Simulation summary

With r²SCAN+rVV10, we obtain for O_i× in corundum-type Rh2O3 (40-atom simulation cell) a calculated maximum gap around the Fermi energy of 0.916 eV and a calculated energy separation between the highest filled and lowest empty states of 0.916 eV. In the lab, undoped Rh2O3 (I, R-3c) shows a band gap of 1.4 eV. Calculations on Va_Te× (site 2 of 2) in ordered CdSe0.5Te0.5 (R3m) (32-atom simulation cell) with HSE06@PBE yield a calculated maximum gap around the Fermi energy of 0.732 eV. Calculations on Cu_Zn (site 1 of 2) in ZnO (P6_3mc) (6.25% Cu substitution) with r2SCAN yield a calculated maximum gap around the Fermi energy of 0.323 eV and a calculated energy separation between the highest filled and lowest empty states of 0.000 eV. Experiment gives undoped ZnO (phase not stated) a band gap of 3.37 eV (bulk literature value). With PBEsol, we obtain for Sn_Al in ordered CuGa0.5Al0.5O2 (P-3m1) (-1.2% (0001) epitaxial strain, dopant fraction 1/4) a calculated maximum gap around the Fermi energy of 0.887 eV and a calculated energy separation between the highest filled and lowest empty states of 0.000 eV. Measurements on undoped CuGa0.5Al0.5O2 (alloy, R-3m) find a band gap of 2.84 eV (optical absorption).